Computed values

formula  symmetry  case  theory  remark  result  observed
Zr4PdAg  Cmmm  -  r²SCAN  -  cell parameter a 4.592 Å; lattice parameter b 11.73 Å; lattice parameter c 4.602 Å; density ρ 7.759 g/cm3; mean distance to the closest neighbouring atom 2.964 Å  -
AgAl4  C2/m  -  HSE06  -  ΔHf 0.00 eV per atom  -
tellurobismuthite (Bi2Te3)  -  -  r2SCAN+rVV10  -  calculated Eg (direct) 0.667 eV  smallest direct gap = 0.18 eV
InAl4P5  I-4  -  r²SCAN  -  directionally averaged hole effective mass (harmonic mean) 0.344 m_0; Hill-averaged shear modulus GH 48.32 GPa; Young's modulus (Voigt–Reuss–Hill average) 122.2 GPa; elastic tensor component C11 140.7 GPa; elastic tensor component C12 53.63 GPa  -
Ba2SrSb2  P-3m1  -  HSE12s  -  calculated Eg (direct) 1.080 eV  -
Kr  P63/mmc  at 3 GPa  PET-OMat-S+D3(BJ) (machine-learned potential)  -  lowest zone-center optical phonon frequency (negative if imaginary) 39.26 cm⁻¹  -
CdSe  Fm-3m  -1% biaxial strain in the (001) plane  HSE06  doubtful  calculated Eg (direct) 1.804 eV  unstrained CdSe (wurtzite, P63mc): band gap = 1.75 eV (298 K)
Mg2Zn3Se4Te  Imm2  -  PBEsol  -  lowest zone-center optical phonon frequency (negative if imaginary) 41.11 cm⁻¹  -
CoPt3  C2/m  +3.6% biaxial strain in the (001) plane  HSE06  -  mean atomic volume 15.2 Å^3/atom  unstrained CoPt3 (Pm-3m): volume = 14.06 Å³/atom (diffraction)
Sc2ZnSiO6  R3  -  rigid-ion Morse (force field)  -  Hill-averaged shear modulus GH 83.20 GPa; Young's modulus (Voigt–Reuss–Hill average) 213.2 GPa; elastic tensor component C11 335.5 GPa; elastic tensor component C12 134.7 GPa; elastic tensor component C13 75.02 GPa; elastic tensor component C33 251.2 GPa  -
K2AuH  R-3m  -  WC  without LO-TO splitting  highest-frequency Γ mode without LO–TO splitting 563 cm⁻¹  -
CrB-type YGe  -  under +2.4% shear between [010] and [100]  HSE06  -  calculated energy gap 0.00 eV  unstrained YGe (Cmcm): band gap = 0 eV (metallic, no gap)